Task: estimate the DFT-r2SCAN result for ZrMoGeSi3 (space group Amm2).
Answer: D(E) averaged from about 0.2 eV below to about 0.2 eV above EF 0.367 states/eV per atom

Q: What does DFT-r2SCAN give for LiVC2O6 (space group R-3)?
A: The maximum local spin moment is 1.880 μB.

Q: What does DFT (LDA) give for YIn5N6 (space group P-3m1)?
A: The calculated Eg^dir is 0.418 eV.

Task: estimate the HSE06@PBE result for GaB5As6 (space group Pmm2).
Answer: calculated Eg^dir 1.203 eV

Q: What does r²SCAN+rVV10 give for Pt3PdGe2Si2 (space group Pm) (+1.5% biaxial strain in the (010) plane, other dimensions held)?
A: The calculated electronic band gap is 0.00 eV.

Q: What does DFT (LDA) give for Ba2HfZrO6 (space group Fm-3m)?
A: The enthalpy of formation is -3.75 eV per atom.

Task: estimate the DFT-PBEsol result for InGa2P3 (space group Imm2) (at 1 GPa).
Answer: polycrystalline transverse sound velocity 3.161 km/s and θD from the mean sound velocity 376.9 K

Q: What does GLLB-SC give for GeC (germanium carbide) (space group R-3m) (at 3 GPa)?
A: The hole eff. mass (directional harmonic avg.) is 0.898 m_e.

Task: estimate the DFT-PBEsol result for a 2D slab of MoTe2 (molybdenum ditelluride) (-0.75% uniaxial strain in its plane, at right angles to a shortest lattice vector).
Answer: work function φ 4.56 eV

Q: What does LAK give for Li2VSe2 (space group P-4m2) (spins alternating (001) planes)?
A: The magnetic moment per atom is 0.00 Bohr magnetons per atom.

Q: What does DFT-PBEsol give for GeWO5 (space group Amm2)?
A: The D(E) averaged from about 0.2 eV below to about 0.2 eV above EF is 0.124 states/eV per atom.

Q: What does PET-MAD-S 1.6 (machine-learned potential) give for GeScInTe4 (space group I-4m2)?
A: The lowest q = 0 optical phonon frequency ν_opt (minus sign if imaginary) is -77.45 cm-1.

Task: estimate the PET-MAD-S 1.6 (machine-learned potential) result for Ge5Si7 (space group Cm).
Answer: mean atomic volume 21.2 Å³ per atom

Q: What does PBE+D3(BJ) give for Mg3Zn5O8 (space group P3m1) (+2% biaxial strain in the (11-20) plane)?
A: The calculated Eg^dir is 1.274 eV.

Q: What does mBJ give for GeSiO4 (space group Cmmm) (-1% biaxial strain in the (001) plane)?
A: The conduction-band effective mass is 0.39 m_e.

Task: estimate the DFT-PBE result for Mo (molybdenum) (space group Fm-3m).
Answer: D(E) averaged from about 0.2 eV below to about 0.2 eV above EF 1.318 states/eV per atom and mean carrier speed at the Fermi energy 5.251 10⁵ m/s

Task: estimate the HSE06@PBE result for GaAlAsP (space group Cm).
Answer: calculated electronic band gap 2.15 eV

Q: What does DFT-r2SCAN give for In3Ga2Sb5 (space group Cm) (-2.4% uniaxial strain along [100])?
A: The mean atomic volume is 32.2 Å³ per atom.

Q: What does DFT-r2SCAN give for Pb2HfTiO6 (space group Fm-3m) (+2.4% uniaxial strain along [110], other dimensions held)?
A: The uniaxial stress σ (positive in tension) is 5.836 GPa.

Q: What does PBE0+D3(BJ)-ATM give for AlGaV2Se8 (space group C2) (+0.75% biaxial strain in the (001) plane)?
A: The calculated Eg^dir is 1.619 eV.

Task: estimate the r²SCAN+D3(BJ) result for GeBr4 (germanium tetrabromide) (space group P2_1/c).
Answer: shortest Ge nearest-neighbour distance 2.280 angstrom and largest Ge–ligand distance in the first coordination shell 2.283 angstrom

Q: What does DFT (LDA) give for YGe2TaO6 (space group Fm-3m) (on the lattice of ScGe2TaO6)?
A: The hole eff. mass (directional harmonic avg.) is 0.487 m_e.

Task: estimate the MACE-MPA-0 (machine-learned potential) result for Li4HgGeO4 (space group C2/m).
Answer: mean atomic volume 11.4 Å³ per atom

Task: estimate the PBE0 result for ZrTiO4 (zirconium titanate) (space group P-4m2).
Answer: calculated electronic band gap 4.72 eV
In the lab, ZrTiO4 (alloy, Pbcn) shows a band gap of 3.65 eV (diffuse reflectance at room temperature).